Volume, by material and method

YbCoB5O10 (P21/c)
- calculated, r2SCAN+U: 8.85 Å³/atom
- expt.: 8.96 Å³/atom (diffraction)

BiScO3 (Pnma)
- calculated, r2SCAN: 13.7 Å³/atom
- expt.: 13.74 Å³/atom (300 K, diffraction)

C10H8Hg2N6S4 (C2/c)
- calculated, r2SCAN+rVV10: 13.82 Å³/atom
- expt.: 14.19 Å³/atom (100 K, diffraction)

NdAg2In (Fm-3m)
- calculated, r2SCAN: 22.24 Å³/atom
- expt.: 21.84 Å³/atom (diffraction)

MnH2C6O4S (C2/c)
- calculated, r2SCAN+rVV10: 12.12 Å³/atom
- expt.: 12.57 Å³/atom (296 K, diffraction)

beta-Cr2N (P-31m)
- calculated, PET-OMat-S (machine-learned potential): 9.612 Å³/atom
- calculated, PBE: 9.675 Å³/atom
- calculated, r2SCAN-L: 9.605 Å³/atom
- calculated, HSE06: 9.22 Å³/atom
- calculated, MS-B86bl: 9.556 Å³/atom
- calculated, r2SCAN: 9.469 Å³/atom
- calculated, LDA: 9.152 Å³/atom
- calculated, PBEsol: 9.34 Å³/atom
- expt.: 9.97 Å³/atom (diffraction)

La2Mn3Cu9As7 (P-6)
- calculated, r2SCAN: 16.29 Å³/atom
- expt.: 16.37 Å³/atom (173 K, diffraction)

C12H16NiO2S8 (P-1)
- calculated, HSE06+D3(BJ): 11.95 Å³/atom
- calculated, PET-MAD-S 1.6+D3(BJ) (machine-learned potential): 12.05 Å³/atom
- calculated, LDA: 11.04 Å³/atom
- calculated, rVV10: 12.05 Å³/atom
- calculated, r2SCAN+rVV10: 11.95 Å³/atom
- calculated, r2SCAN+D3(BJ): 12.04 Å³/atom
- expt.: 12.35 Å³/atom (150 K, diffraction)

C6H12O6 (P-1)
- calculated, r2SCAN+rVV10: 7.51 Å³/atom
- expt.: 7.89 Å³/atom (180 K, diffraction)

MoO(PO4) (Cc)
- calculated, r2SCAN+U: 12.39 Å³/atom
- expt.: 12.23 Å³/atom (300 K, diffraction)

C20H22N2O (P1)
- calculated, r2SCAN+rVV10: 9 Å³/atom
- expt.: 9.68 Å³/atom (296 K, diffraction)

Ba3InCl3F6 (P63/m)
- calculated, r2SCAN: 20.35 Å³/atom
- expt.: 20.28 Å³/atom (293 K, diffraction)